With DFT (PBE), we obtain for a (110)-oriented L21 SnFe2Ti surface (8.4 Å thick layer) (remark: doubtful) a DOS within ~0.2 eV of EF of 1.167 states/eV per atom.

With PET-OMat-S (machine-learned potential), we obtain for a (100)-oriented B3Sb2As surface (Imm2, #44) (5.4 Å thick layer) an E_surf of 1.24 J/m².

Calculations on a neutral Cu interstitial in Bi2O2Se (I4/mmm) (25-atom cell, from the pure elements) with DFT (PBEsol) (remark: doubtful: it includes the strain energy of another functional's geometry) yield a defect formation energy of 1.21 eV.

Calculations on a neutral Nb vacancy (VNb) (site 2 of 2) in NbSiC2 (P3m1, #156) (32-atom supercell, referenced to the pure elements) with PET-OMat-S (machine-learned potential) yield a defect formation energy of 3.41 eV.

Calculations on ordered Hf0.25Zr0.25Ti0.5S2 (P2, #3) with HSEsol (remark: doubtful: it includes the strain energy of another functional's geometry) yield a mixing energy relative to ZrTiS4 and HfTiS4 in the P21212 structure of 0.163 meV/atom.

With DFT (PBE), we obtain for Zn substituting for Cu in CuInPI (I212121) (12.5% Zn) a cell parameter a of 5.873 angstrom, a b-axis length of 6.129 angstrom, a cell length c of 12.64 angstrom, a ⟨dNN⟩ (dopant site, 2-fold coordination) of 2.346 angstrom and a change in average atomic volume of 1.145 %.

With r2SCAN meta-GGA, we obtain for a neutral Mg vacancy (VMg) (site 2 of 3) in ZnMg5O6 (Cmmm, #65) (24-atom supercell) a mean radial shift ⟨Δr⟩ of the defect's first neighbours (negative if inward) of 0.104 angstrom and a maximum host-atom displacement of 0.130 angstrom.

With DFT (PBE), we obtain for a (010)-oriented ordered Hf0.5Zr0.5O2 surface (Pmmn, #59) (5.4 Å thick layer) a calculated band gap of 2.57 eV.

Calculations on a sheet of TiPBr (P3m1) (3 layers) with HSE06 hybrid DFT yield a calculated band gap of 0.73 eV.

With DFT (PBE), we obtain for ordered Ge1.5Sn1.5N4 (Pm, #6) a D_calc of 5.484 g/cc, a nearest-neighbor distance averaged over all atoms of 1.910 angstrom, a cell parameter a of 8.490 angstrom, a b-axis length of 3.283 angstrom, a cell length c of 8.536 angstrom and a β (conventional cell) of 119.2 deg.

With vdW-DF-cx, we obtain for a (101)-oriented CuO surface (P4_2/mmc, #131) (10.1 Å thick layer) a calculated band gap of 0.00 eV.

Calculations on the (100) surface of Li3Mo2AlO6 (C2/m) (13.5 Å film) with DFT (PBE) yield a DOS within ~0.2 eV of EF of 0.238 states/eV per atom.

With r2SCAN meta-GGA, we obtain for a neutral C vacancy (VC) (next to 3 Si and 1 Ta) in TaSiC2 (R3m, #160) (28-atom supercell) a mean radial shift ⟨Δr⟩ of the defect's first neighbours (negative if inward) of -0.080 angstrom and a maximum host-atom displacement of 0.374 angstrom.

Calculations on a (100)-oriented Cd3STe2 surface (I-4m2, #119) (9.1 Å thick layer) with PET-MAD-S 1.6 (machine-learned potential) yield an E_surf of 0.29 J/m².

With DFT (PBE), we obtain for Pt4ZrLu (C2/m, #12) a D_calc of 15.80 g/cc, a nearest-neighbor distance averaged over all atoms of 2.827 angstrom, a cell parameter a of 9.539 angstrom, a b-axis length of 3.558 angstrom, a cell length c of 6.942 angstrom and a β (conventional cell) of 111.0 deg.

Calculations on ordered BiOI0.5Br0.5 (Pmn2_1, #31) with HSE06@PBE yield a calculated band gap of 2.86 eV. Measurements on BiOI0.5Br0.5 (alloy, P4/nmm) find a band gap of 1.81 eV (diffuse-reflectance absorption edge).

Calculations on ordered MoS1.75Se0.25 (P3m1, #156) with SevenNet-0+D3(BJ) (machine-learned potential) yield a bulk modulus B of 59 GPa.

Calculations on Pt3TiSSe7 (Pm, #6) with r²SCAN+rVV10 (remark: doubtful) yield a DOS within ~0.4 eV of EF of 0.183 states/eV per atom.

With PET-OMAD-S (machine-learned potential), we obtain for a (110)-oriented CsCl-type KCl surface (7.9 Å thick layer) an E_surf of 0.21 J/m². Experiment gives KCl (Fm-3m) a surface energy of 0.11 J/m² (298 K).

Calculations on a neutral F vacancy (next to 6 F and 3 Lu) in LuF3 (P-3c1) (24-atom cell) with revPBE+D3(BJ) yield a net spin magnetic moment per cell of 1 μB and a maximum local spin moment of 0.257 μB.

Calculations on a (010)-oriented orthorhombic Ni2Si surface (3.7 Å thick layer) with DFT (PBE) yield a DOS within ~0.2 eV of EF of 0.959 states/eV per atom.

With r2SCAN meta-GGA, we obtain for a (110)-oriented cubic K2SiF6 surface (11.7 Å thick layer) (remark: doubtful: it includes the strain energy of another functional's geometry) an E_surf of 0.22 J/m².

With DFT-LDA, we obtain for a (100)-oriented NiCoSi2 surface (Pmn2_1, #31) (4.7 Å thick layer) a DOS within ~0.2 eV of EF of 0.582 states/eV per atom.

Calculations on a (001)-oriented theta-Al2O3 surface (10.9 Å thick layer) with PBE+D3 yield a VBM depth below vacuum of 6.70 eV.

Calculations on a Sb atom occupying a Se lattice site (SbSe) in rock salt MgSe (Fm-3m, #225) (1 in every 16 substituted) with DFT (PBEsol) yield a substitutional energy of 3.36 eV.

With DFT (PBE), we obtain for GaZnAg4Li2 (P4/mmm, #123) (remark: doubtful: the k-mesh, or the interpolation on it, may be too coarse) a DOS within ~0.4 eV of EF of 0.252 states/eV per atom.

With r2SCAN meta-GGA, we obtain for CoMo (P4/mmm, #123) (remark: doubtful: it includes the strain energy of another functional's geometry) a formation energy from the elements of 0.17 eV/atom.

Calculations on a (110)-oriented rock salt MgO surface (6.0 Å thick layer) with r²SCAN+D4 yield a VBM depth below vacuum of 4.91 eV. In the lab, MgO (Fm-3m) shows an ionisation energy of 6.7 eV (MIES).

Calculations on Se substituting for P in CdSnPSb (R3m) (1 in 7) with PBE+D3(BJ) yield a calculated ε(lowest unoccupied) − ε(highest occupied) of 0.000 eV.

Calculations on a freestanding sheet of BiSbSeTe2 (R3m, #160) (1 monolayer) with HSE06@PBE (remark: doubtful) yield an E_vac − E_CBM of 4.14 eV.

Calculations on ordered Hf0.25Zr0.75C (Cmmm, #65) with r2SCAN meta-GGA yield a calculated band gap of 0.00 eV.

Calculations on FeCo2 (P-3m1) with DFT (PBE) yield a net spin moment of 1.96 μ_B/atom.